Formula & Symmetry & Case & expt. & Theory & Remark & Result \\
\hline
Ga₂GeO₅ & Imm2, #44 & - & - & r²SCAN & - & calculated least direct gap 3.02 eV \\
alphaII-VO(PO₄) & - & - & VO(PO4) (phase not stated): formation enthalpy = -1658.5 kJ/mol (298 K) & r2SCAN+rVV10 & - & energy of formation -2.48 eV/atom \\
Ta₃Zn₃N & Fd3̄m, #227 & - & - & r2SCAN, from the optical spectrum & - & plasma energy of the free electrons 2.16 eV \\
TaNbC₂ & R3̄m, #166 & spin-orbit: if heavy & - & Eliashberg theory (on r2SCAN's linear response, with PBEsol's spin-orbit correction) & - & coherence length without defects in r2SCAN, with any correction for spin-orbit coupling 44 nm; spread of the superconducting gap over the Fermi surface in r2SCAN, with any correction for spin-orbit coupling 27 %; product of λ and the phonons' mean square energy in r2SCAN, with any correction for spin-orbit coupling 1264 meV² \\
ScZr₃N & Pm3̄m, #221 & - & - & r²SCAN & - & bulk modulus 128 GPa \\
GeTe₂ & P3̄m1, #164 & - & - & r2SCAN+D4 & - & energy of formation 0.06 eV/atom \\
w-BAs & - & temperature: 300 & BAs (F-43m): thermal conductivity = 1500 W/(m K) (295 K, nanosecond TDTR) & r²SCAN & - & lattice thermal conductivity in its best direction at 300 K by the Boltzmann equation in r2SCAN 1165.18 W/(m K); mean lattice thermal conductivity with one isotope of each element at 300 K by the Boltzmann equation in r2SCAN 1236.05 W/(m K); share of the heat-carrying phonons' scattering that is by four-phonon collisions at 300 K by the Boltzmann equation in r2SCAN 24.6 %; free path beyond which half of the heat is carried at 300 K by the Boltzmann equation in r2SCAN 1044.5 nm; lattice thermal conductivity along a at 300 K by the Boltzmann equation in r2SCAN 1165.18 W/(m K); lattice thermal conductivity along b at 300 K by the Boltzmann equation in r2SCAN 1165.18 W/(m K) \\
Cd₂TeS & I4̄2d, #122 & - & - & r²SCAN & - & density 5.33 g/cm³; energy above competing phases 22 meV/atom; cohesive energy 2.51 eV/atom \\
La3AlCrS7 & P63 & - & - & r2SCAN with independent particles and HSE06's gap, where absorption reaches 1 per μm & by direct transitions alone, 0.02 eV above the indirect gap & photon energy at which absorption reaches 1 per μm 1.72 eV \\
Sr₃(AsO₄)₂ (0001) & R3̄m, #166 & - & - & r²SCAN & - & surface energy 0.69 J/m2 \\
LuNiC2 & Cm & - & - & r²SCAN & - & shear modulus 111 GPa; Young's modulus 275 GPa \\
HgZn₂Te₃ & Cc, #9 & - & - & HSE06 & - & calculated band gap 1.44 eV \\
Ti2Co & Fd-3m & - & - & r²SCAN & - & volume 14.6 Å³/atom \\
NbMo₄Ge₁₀ & I4/mmm, #139 & - & - & r²SCAN & - & density 8.71 g/cm³; energy above competing phases 55 meV/atom; cohesive energy 4.63 eV/atom; states at Fermi level 0.19 per eV per atom \\
Ir₃Sn₃Ge₄ & Im3̄m, #229 & - & - & r²SCAN & - & density 11.07 g/cm³; energy above competing phases 28 meV/atom; cohesive energy 4.89 eV/atom; states at Fermi level 0.16 per eV per atom \\
FeAsSe & P21/c & - & - & r2SCAN+rVV10 & - & energy of formation -0.24 eV/atom \\
Sc4Zr5 & P-6m2 & - & - & r²SCAN & - & density 5.04 g/cm³; energy above competing phases 34 meV/atom; cohesive energy 4.93 eV/atom; states at Fermi level 0.92 per eV per atom \\
Ti₂O₂N & C2/m, #12 & - & - & r²SCAN & - & density 4.44 g/cm³; cohesive energy 6.71 eV/atom; states at Fermi level 0.278 per eV per atom \\
Cs₄Ta₂S₁₁ (001) & Pca2₁, #29 & alternate slab termination & - & r2SCAN+rVV10 & may be polar & surface energy 0.36 J/m2 \\
PbBi₂Te₄ (201̄) & C2/c, #15 & - & - & r2SCAN+rVV10 & - & surface energy 0.34 J/m2 \\
CuN₃ (110) & I4₁/amd, #141 & - & - & r2SCAN+rVV10 & - & surface energy 0.21 J/m2 \\
MgAl₂Ti₃O₁₀ (100) & Amm2, #38 & - & - & r²SCAN & - & surface energy 1.15 J/m2 \\
CrGe₅Te₆Se & R3m, #160 & double counting: fixed, bands: r2scan, kelvin: 600 & - & r2SCAN+DMFT at 600 K with a fixed double counting & with mostly assumed scattering & paramagnet's power factor at 600 K by DMFT 1.8 μW/(cm K²); paramagnet's electronic thermal conductivity at 600 K by DMFT 9.2 W/(m K) \\
YMgTe2 & P-3m1 & - & - & vdW-DF-cx & - & net moment 0.00 μB/atom \\
DyAlB₄ (011) & Pbam, #55 & - & - & r²SCAN & - & surface energy 2.22 J/m2 \\
Li₂InAl & R3̄m, #166 & - & - & r²SCAN & - & shear modulus 27 GPa; Young's modulus 69 GPa \\
Zr3TiSn4O12 & R3m & - & - & HSE06 & - & net moment 0.00 μB/atom \\
LiLa₃Y₃Al₃Te₂Se₁₂ & P3, #143 & - & - & r2SCAN+rVV10 & - & calculated band gap 2.23 eV \\
MgHgCd₂Se₄ (102) & I4̄2m, #121 & - & - & r2SCAN+rVV10 & - & surface energy 0.47 J/m2 \\
RhVO4 & P21212 & - & - & r2SCAN+U with the gap of HSE06, with independent particles & - & film's extinction coefficient k at 365 nm 1.62; film's refractive index n at 365 nm 2.50 \\
Ca₃VO₄ & Pm3̄m, #221 & temperature: 300 & - & r2SCAN+U & without scattering by spins & lattice thermal conductivity in its best direction at 300 K by the Boltzmann equation in r2SCAN+U 17.11 W/(m K); mean lattice thermal conductivity with one isotope of each element at 300 K by the Boltzmann equation in r2SCAN+U 17.28 W/(m K); lattice thermal conductivity along a at 300 K by the Boltzmann equation in r2SCAN+U 17.11 W/(m K); lattice thermal conductivity along b at 300 K by the Boltzmann equation in r2SCAN+U 17.11 W/(m K); lattice thermal conductivity along c at 300 K by the Boltzmann equation in r2SCAN+U 17.11 W/(m K) \\
CuB₃P₂S₂ (113) & P4̄m2, #115 & - & - & r²SCAN & - & surface energy 1.14 J/m2 \\